Simulation summary

According to DFT (PBEsol), a two-dimensional structure of Ga2STe has an a-axis lattice constant of 3.829 angstrom, an average nearest-neighbor distance of 2.470 angstrom, a vertical height h between the lowest and highest atoms of 4.800 angstrom and an average bond length from S to its 3 closest atoms of 2.418 angstrom.
According to DFT (PBEsol), the (110) surface of BaMg2Tl intermetallic in Fm-3m (8.1 Å thin film) has an electron work function of 3.13 eV.
As measured, bulk NbC (Fm-3m) has a band gap of 0 eV (a metal, no gap). At the RPBE level, the (001) surface of rock-salt NbC in Fm-3m (4.5 Å film) shows a theoretical VBM–CBM gap of 0.00 eV.
At the PET-OMat-S (machine-learned potential) level, NiCuAl2 intermetallic in P4/mmm shows an average volume per atom of 12.6 Å³/atom.
At the PET-OMat-S (machine-learned potential) level, a Sb-on-Sn substitution (site 2 of 2) in MgZnSn2O6 (magnesium zinc tin oxide) in R3 (1 of 8 replaced) shows a substitution energy of 1.03 eV.
At the DFT (PBEsol) level, an Ag-on-Cu substitution in Au2CuSn3 intermetallic in P6_3/mcm (25% Ag-doped) shows a DOS near EF (about ±0.4 eV) of 0.358 states/eV per atom.
According to DFT (PBEsol), a neutral O vacancy (site 6 of 8) in CaCdBi4O12 (calcium cadmium bismuth oxide) in Pm (supercell size: 36 atoms) has a theoretical maximum gap around the Fermi energy of 0.466 eV and a theoretical energy gap between occupied and unoccupied states of 0.466 eV.
According to DFT (PBEsol), BiO8SbV2 in P422 has a conduction-band effective mass of 0.78 mₑ.
At the DFT (PBEsol) level, CuSnO2 (copper tin oxide) in P4mm shows a DOS near EF (about ±0.2 eV) of 0.480 states/eV per atom and an average electron speed at the Fermi level of 3.063 10⁵ m/s.
According to vdW-DF-cx, a two-dimensional structure of WMoTe4 (tungsten molybdenum telluride) in Pm (2L) has an electron work function of 4.45 eV.
According to r²SCAN+D3(BJ)-ATM, the (100) surface of Li2MgZrO4 (lithium magnesium zirconium oxide) in I-4m2 (8.4 Å thin film) has a γ_surf of 1.17 J m⁻².
At the DFT (r2SCAN) level, an In-on-Ga substitution in a sheet of NiGa2S4 (nickel gallium sulfide) (1 of 8 replaced) (remark: not the ground state) shows a M_tot per cell of 8 Bohr magnetons and a maximum local spin moment of 1.398 Bohr magnetons.
At the SevenNet-0 (machine-learned potential) level, Al2As4Ga3InN2 in Cm shows a compression modulus of 59 GPa.
According to AM05, a CNZr2(110) slab in P4/mmm (9.3 Å thin film) (remark: doubtful: it includes the strain energy of another functional's geometry) has a γ_surf of 1.64 J m⁻².
According to DFT (PBEsol), the (010) surface of PtNiSi2 (platinum nickel silicide) in Pmc2_1 (17.3 Å thin film) has a γ_surf of 2.33 J m⁻².
According to DFT (PBE), the (100) surface of rutile HfO2 in P42/mnm (12.1 Å film) has an average nearest-neighbor distance of 2.037 angstrom, a slab thickness between the outermost nuclei of 11.73 angstrom and a shortest interatomic distance d_min of 1.990 angstrom.
At the DFT (LDA) level, a BGaP2(11-20) slab in P3m1 (7.0 Å thin film) shows an E_vac − E_CBM of 4.50 eV.
According to r²SCAN+rVV10, a neutral Mn vacancy in L12 MnPt3 in Pm-3m (Mn-rich limit, 32-atom supercell) (remark: doubtful: it includes the strain energy of another functional's geometry) has an energy of formation of 3.27 eV.
At the DFT (PBE) level, AlGa2N3 (aluminum gallium nitride) in Cmc2_1 shows a calculated density of 5.071 g/cc, an average nearest-neighbor distance of 1.922 angstrom, an a-axis lattice constant of 9.561 angstrom, a lattice constant b of 5.517 angstrom, a c of 5.176 angstrom and an average bond length from Al to its 4 closest atoms of 1.902 angstrom.
According to DFT (r2SCAN), a neutral C interstitial in Ta2BP in R-3m (28-atom cell) has a max. displacement of host atoms of 0.718 angstrom.
At the DFT (PBE) level, the (010) surface of PtZnGa8 in C222 (17.3 Å film) shows a theoretical VBM–CBM gap of 0.00 eV.
At the DFT (PBEsol) level, a Sr-on-K substitution in phase III KNO3 (1 of 7 replaced) shows a theoretical maximum gap around the Fermi energy of 2.942 eV and a theoretical energy gap between occupied and unoccupied states of 0.000 eV.
According to DFT (r2SCAN), Sr substituting for K in KO3Cl phase II in R3m (1 in 7) has a maximum local spin moment of 0.089 Bohr magnetons.
According to DFT (PBE), Cd2ClP3 in C2/c has a shortest interatomic distance d_min of 2.201 angstrom.